With PBEsol, we obtain for rhombohedral HgZn3Sr4O8 (R-3m, rhombohedral) a volume per atom of 19.0 Å³ per atom.
Calculations on orthorhombic In2AgSbTe2 (Cmc21, orthorhombic) with r2SCAN yield a volume per atom of 34.9 Å³ per atom.
Calculations on hexagonal HfLaGe3 (P63/mmc, hexagonal) with PBEsol yield a volume per atom of 21.3 Å³ per atom.
With r2SCAN, we obtain for cubic GaCoRhMn (F-43m, cubic) a volume per atom of 12.8 Å³ per atom.
Calculations on monoclinic GaRbH (C2/m, monoclinic) with SOGGA yield a volume per atom of 23.1 Å³ per atom.
Calculations on rhombohedral CuNiSr2 (R3m, rhombohedral) with r2SCAN yield a volume per atom of 29.9 Å³ per atom.
With r2SCAN, we obtain for HPbOI (Pnma) a volume per atom of 22.1 Å³ per atom. Experimentally, HPbOI (Pnma) has a volume of 21.56 Å³/atom (diffraction).
With SCAN+rVV10, we obtain for cubic GaAl3Rh4Li8 (P-43m, cubic) a volume per atom of 12.9 Å³ per atom.